{"compound": "NaLuO2", "space_group": "C2/c", "method": "r²SCAN", "volume [Å³ per atom]": 12.8}
{"compound": "cubic PdCuZn2", "space_group": "Fm-3m", "method": "r²SCAN", "net magnetic moment [μB per atom]": 0.00}
{"compound": "tetragonal CsRb2BN2(100)", "space_group": "I4/mmm", "method": "r2SCAN+rVV10", "surface energy [J/m²]": 0.39}
{"compound": "orthorhombic AuOF", "space_group": "P2_12_12_1", "method": "HSE06", "calculated least direct gap [eV]": 2.68}
{"compound": "rhombohedral Pr3ZnPO4", "space_group": "R-3m", "method": "r²SCAN", "mean surface energy of the equilibrium shape [J/m²]": 0.69, "share of the equilibrium shape on its main form of face [%]": 66, "flatness of the equilibrium shape": 1.55, "elongation of the equilibrium shape": 1, "sphericity of the equilibrium shape": 0.82, "formation energy of a 5 nm particle [eV per atom]": -2.748}
{"compound": "tetragonal ThBi2(001)", "space_group": "P4/nmm", "method": "GGA-PBE", "work function [eV]": 4.41}
{"compound": "RaTe", "space_group": "Fm-3m", "method": "r2SCAN+rVV10", "calculated least direct gap [eV]": 2.38}
{"compound": "tetragonal In2TeO6", "space_group": "P4_2/mnm", "method": "DD-RSH-CAM", "calculated band gap by DD-RSH-CAM [eV]": 4.18}
{"compound": "GaAs grown in a hydrogen ambient (10^−1 bar, 900 °C, anion share 0.5) with Be at a doping level of 10^19.7 cm⁻³ and given a post-growth anneal at 400 °C", "method": "VASP (PBEsol with hybrid band edges)", "log10 of the holes per cm³": 19.70, "log10 of the compensating charge per cm³": 17.05, "supersaturation [eV]": -0.216}
{"compound": "orthorhombic La4C2F5", "space_group": "Immm", "method": "r2SCAN+rVV10", "net magnetic moment [μB per atom]": 0.00}
{"compound": "monoclinic CaP3O8F", "space_group": "P2_1", "method": "r²SCAN", "density [g/cm³]": 2.65, "energy above competing phases [meV/atom]": 5, "cohesive energy [eV/atom]": 5.37}
{"compound": "rhombohedral ordered RaTe0.5Se0.5", "space_group": "R-3m", "method": "r2SCAN+rVV10", "volume [Å³ per atom]": 43.1}
{"compound": "tetragonal Ba2SbH(001)", "space_group": "P4/nmm", "method": "r2SCAN+rVV10", "surface energy [J/m²]": 0.43}
{"compound": "Ag/Pd(100) (ε = +2%, T = 405 K, F = 100 ML/s)", "method": "PBE hop and exchange barriers with kinetic Monte Carlo", "atoms swapped into the seed [%]": 0.0}
{"compound": "BaGd2NiO5", "space_group": "Immm", "method": "r2SCAN+U", "volume [Å³ per atom]": 14.1, "lab value": "volume = 14.07 Å³/atom (diffraction)"}
{"compound": "tetragonal Ni2Ir2Pt", "space_group": "I4/mmm", "method": "r²SCAN", "density [g/cm³]": 17.71, "energy above competing phases [meV/atom]": 38, "cohesive energy [eV/atom]": 5.87, "states at Fermi level [per eV per atom]": 1.09}